Calculated properties

## Ba3Ti2SnO9 (No. 65)
HSEsol results
computed direct band gap: 3.759 eV

## wurtzite gallium mononitride
GW (G0W0@PBE) results
computed direct band gap: 2.910 eV
measured: band gap = 3.5 eV (bulk)

## Pb2ZrHfO6 (R3m), +0.8% uniaxial strain along [0001]
DFT (PBE) results
computed direct band gap: 3.090 eV

## ordered Ga0.75Al0.25As (No. 8), (001) biaxial strain, ε = -1%
HSE06@PBE results
computed direct band gap: 1.532 eV
measured: Ga0.75Al0.25As (alloy, F-43m): band gap = 1.81 eV (film, 300 K, direct, reflectivity)

## fluorite-type magnesium difluoride, under 16 GPa pressure
PBE+D4 results
computed direct band gap: 7.660 eV
measured: MgF2 (P42/mnm) at ambient pressure: band gap = 12.4 eV (reflectance)

## AgLiTaNbO6 (No. 146)
HSE06@PBE results
computed direct band gap: 4.301 eV

## ordered In0.5Ga0.5Se (No. 160), uniaxially strained by +3% along [1-100]
rev-vdW-DF2 results
remark: doubtful: the gap is so narrow that the bands may be crossed or inverted
computed direct band gap: 0.118 eV

## Sr2ZnMoO6 (No. 87)
HSE06@PBE results
computed direct band gap: 4.335 eV

## ordered K0.5Li0.5TaO3 (No. 25)
DFT-LDA results
computed direct band gap: 2.205 eV

## Na2TiWO6 (No. 146), uniaxial strain ∥ [11-20]: -1.5%, transverse dimensions constant
DFT (PBEsol) results
computed direct band gap: 2.087 eV

## KLaHf2O6 (No. 121)
DFT-LDA results
computed direct band gap: 3.954 eV

## ordered Sc0.5Al0.5N (No. 123), (100) biaxial strain, ε = -1.5%
GW (G0W0@PBE) results
computed direct band gap: 1.577 eV

## MgZnO2 (P4/mmm), +3% biaxial strain in the (001) plane, other dimensions held
GW (G0W0@PBE) results
computed direct band gap: 3.823 eV
measured: MgZnO2 (alloy, P63mc): band gap = 4.5 eV (film)

## ordered PbS0.5Te0.5 (No. 129), under 4.5 GPa pressure
DFT-LDA results
remark: doubtful: the gap is so narrow that the bands may be crossed or inverted
computed direct band gap: 0.124 eV

## ScAlP2 (No. 156)
HSE03 results
computed direct band gap: 2.482 eV

## Ga3P2As (No. 115), uniaxially strained by +0.75% along [100]
DFT (PBEsol) results
computed direct band gap: 1.206 eV

## K5AgTe3 (No. 189)
HSE06 hybrid DFT results
computed direct band gap: 1.951 eV

## Mg4SeTe3 (P3m1), -1% biaxial strain in the (0001) plane
DFT-LDA results
computed direct band gap: 1.618 eV

## Zn3SSeTe (No. 156), (0001) biaxial strain, ε = -0.75%
DFT (PBE) results
computed direct band gap: 0.290 eV

## ThO2 (thorium(IV) oxide) (No. 225), (001) biaxial strain, ε = -2%
r2SCANh+SOC results
computed direct band gap: 5.873 eV
measured: unstrained ThO2 (fluorite, Fm-3m): band gap = 6.0 eV

## HfSiO4 (hafnium(IV) silicate) (No. 65), lattice fixed to that of GeSiO4
HSEsol results
computed direct band gap: 3.522 eV

## ordered Ge0.75Sn0.25O2 (No. 12)
DFT-LDA results
computed direct band gap: 1.228 eV

## Al2PAs (R3m)
GW (G0W0@LDA) results
computed direct band gap: 2.574 eV

## BaPbSn2O6 (P4/mmm), on the lattice of BaPbTi2O6
r2SCAN0 results
computed direct band gap: 6.081 eV